Calculated properties

Measurements on MoCo2B4 (Immm) find a Young's modulus of 420 GPa (nanoindentation). We ran DFT (PBE) on MoCo2B4 [Immm] and found that its shear elastic modulus is 182 GPa and its E-modulus is 456 GPa.